Task: estimate the HSE06 hybrid DFT result for Gd4BiSbO4 in P4/mmm.
Answer: volume 21 Å^3/atom

Q: What does SevenNet-l3i5 (machine-learned potential) give for AlAgF6 in R-3?
A: The volume is 13 Å^3/atom.

Q: What does HSE06+D3 give for C4H9NO3 in P212121?
A: The volume is 8 Å^3/atom.
In the lab, C4H9NO3 (P212121) shows a volume of 8.27 Å³/atom (100 K, diffraction).

Q: What does DFT-LDA give for Ga2NSb in P3m1 (at 10 GPa)?
A: The volume is 16 Å^3/atom.

Task: estimate the TM result for Ca2BiI in P4/mmm.
Answer: volume 33 Å^3/atom

Task: estimate the r²SCAN0 result for BeZnGe2As4 in I-42m.
Answer: volume 21 Å^3/atom

Q: What does DFT (PBEsol) give for Ca3GeO in Imma (-1% uniaxial strain along [100])?
A: The volume is 20 Å^3/atom.
In the lab, unstrained Ca3GeO (Pm-3m) shows a volume of 21.14 Å³/atom (diffraction).

Q: What does DFT (PBEsol) give for Co5CuAl4 in P4/mmm?
A: The volume is 11 Å^3/atom.

Task: estimate the AM05 result for Y2FeC in Immm (spins antiparallel between neighbouring (110) planes).
Answer: volume 20 Å^3/atom

Task: estimate the DFT (PBEsol) result for NbCo2Ag in Fm-3m.
Answer: volume 13 Å^3/atom

Q: What does HSE06 hybrid DFT give for cubic perovskite SrSnO3 (+3% biaxial strain parallel to (111))?
A: The volume is 14 Å^3/atom.
In experiments on unstrained SrSnO3 (Pnma), the volume is 13.07 Å³/atom (diffraction).

Task: estimate the PET-OMat-S (machine-learned potential) result for NiTaNb2W4 in C2/m.
Answer: volume 16 Å^3/atom

Task: estimate the DFT (PBEsol) result for In2Al2NAs3 in Amm2.
Answer: volume 22 Å^3/atom

Q: What does r2SCAN meta-GGA give for Ta5Mo3 in P4/mmm?
A: The volume is 17 Å^3/atom.

Task: estimate the DFT (PBEsol) result for BaPbMnO4 in I4mm (remark: doubtful: it relaxed to a cell whose proportions differ from the given one's by over 8%).
Answer: volume 14 Å^3/atom

Q: What does MACE-MPA-0 (machine-learned potential) give for NaLiZnO2 in P3m1 (-3.6% uniaxial strain along [0001])?
A: The volume is 11 Å^3/atom.

Task: estimate the DFT (PBEsol) result for Zr2PbP in P63/mmc.
Answer: volume 21 Å^3/atom

Q: What does DFT (PBEsol) give for Nb3W5 in Im-3m (-1.2% biaxial strain parallel to (001))?
A: The volume is 16 Å^3/atom.

Q: What does PET-OMat-S (machine-learned potential) give for PdIn2 in Fm-3m?
A: The volume is 23 Å^3/atom.

Q: What does DFT (PBEsol) give for MgPb3SnTe5 in R-3m (R3m configuration, 14% heteroatomic pairs)?
A: The volume is 31 Å^3/atom.

Task: estimate the rev-vdW-DF2 result for As4SO7 in P-1 (at 3 GPa).
Answer: volume 14 Å^3/atom

Task: estimate the DFT (PBEsol) result for TiNb3Ga4 in Pmm2 (+3% biaxial strain parallel to (001)).
Answer: volume 17 Å^3/atom

Q: What does DFT (PBEsol) give for LiNbFeSn in F-43m (-0.5% biaxial strain parallel to (001))?
A: The volume is 14 Å^3/atom.

Q: What does r2SCAN meta-GGA give for SrAu5Zn in I-4m2 (at 5 GPa)?
A: The volume is 19 Å^3/atom.

Q: What does r²SCAN+rVV10 give for ordered Sr0.25Ca0.75Au in P3m1?
A: The volume is 30 Å^3/atom.

Q: What does r2SCAN meta-GGA give for L12 PuPd3 (remark: not the ground state)?
A: The volume is 18 Å^3/atom.
In experiments on it, the volume is 16.94 Å³/atom (diffraction).

Q: What does r²SCAN+D3(BJ) give for AuNbS3 in P21/m?
A: The volume is 21 Å^3/atom.

Task: estimate the DFT-LDA result for HfZrTaSe6 in R3.
Answer: volume 22 Å^3/atom

Q: What does PET-OMat-S (machine-learned potential) give for Ga2Sn4BiAs in Aem2 (+2.4% biaxial strain parallel to (001))?
A: The volume is 34 Å^3/atom.

Q: What does PET-OMat-S (machine-learned potential) give for tetragonal CaWO4 (+3% biaxial strain parallel to (100)) (remark: doubtful: this method may have relaxed the cell to another structure than the given one)?
A: The volume is 14 Å^3/atom.
As measured, unstrained CaWO4 (I41/a) has a volume of 13.02 Å³/atom (298 K, diffraction).

Q: What does DFT (PBEsol) give for Mn2CoPt2Ni in P4mm (remark: not the ground state)?
A: The volume is 13 Å^3/atom.

Task: estimate the LAK result for Ruddlesden-Popper Sr2SnO4 in I4/mmm.
Answer: volume 15 Å^3/atom